crystal	space group	case	experiment	theory	calculated band gap [eV]
CoPd₅Sb₃	No. 38	-	-	DFT-r2SCAN	0.0
YNiO₂	No. 12	-	-	r2SCAN+U	2.4
SiAs	No. 227	-	SiAs (C2/m): band gap 1.45 eV (powder, diffuse reflectance)	DFT-r2SCAN	1.8
NiCoMnMo4B7N7S8Cl6	P-3	-	-	DFT-HSE06	1.5
LaSi₃As₅	No. 63	-	-	r2SCAN+rVV10	0.0
Sb2S3	Pnma	-	band gap 1.7 eV (0 K)	HSE06+D3	1.7
Ni4P3	P4/mmm	no spin	-	r2SCAN+rVV10	0.0
Tl₂YCuSe₃	No. 194	-	-	DFT-HSE06	1.1